C12H12Ho2N2O16 (P-1): theory against experiment

Volume
- calculated, r2SCAN+rVV10: 9.66 Å³/atom
- expt.: 10.04 Å³/atom (298 K, diffraction)